Simulation summary

- CrMoO$_6$ (#123): DFT (r2SCAN) magnetic moment 0.0 μB/atom
- Heusler Co$_2$FeGa: DFT (LDA) density of states within about 0.2 eV of the Fermi level 0.396 states/eV per atom, mean Fermi velocity 4.634 10⁵ m/s, spin polarisation near the Fermi level 13.22 %, largest spin moment on one atom 2.614 μB
- ordered SnS$_{1.5}$Se$_{0.5}$ (#46), -0.5% isotropic strain within the (001) plane: DFT (r2SCAN) computed smallest direct gap 1.114 eV
- TiF2Cl2 (Cmmm), -0.5% biaxial strain in the (010) plane: r2SCAN+D3(BJ) (remark: doubtful) electron effective mass 1.46 m_e
- SrPbHf$_2$O$_6$ (#123): TPSS (remark: doubtful) hole mass (harmonic mean over directions) 1.473 m_e
- WSSe (#164), -2.4% isotropic strain within the (0001) plane: GW (G₀W₀@PBE) (remark: doubtful) computed band gap 1.3 eV [experiment: WSSe (P3m1): optical gap = 1.84 eV (film, 1 layer, photoluminescence band centre)]
- 2H-GaSb, -3% isotropic strain within the (10$\bar{1}$0) plane: DFT-PBEsol volume 27 Å³/atom
- BaSrTi2O6 (Cm), -1.5% biaxial strain in the (001) plane: DFT-PBE computed smallest direct gap 2.492 eV [experiment: BaSrTi2O6 (alloy, Pm-3m): smallest direct gap = 3.96 eV (film, optical transmittance)]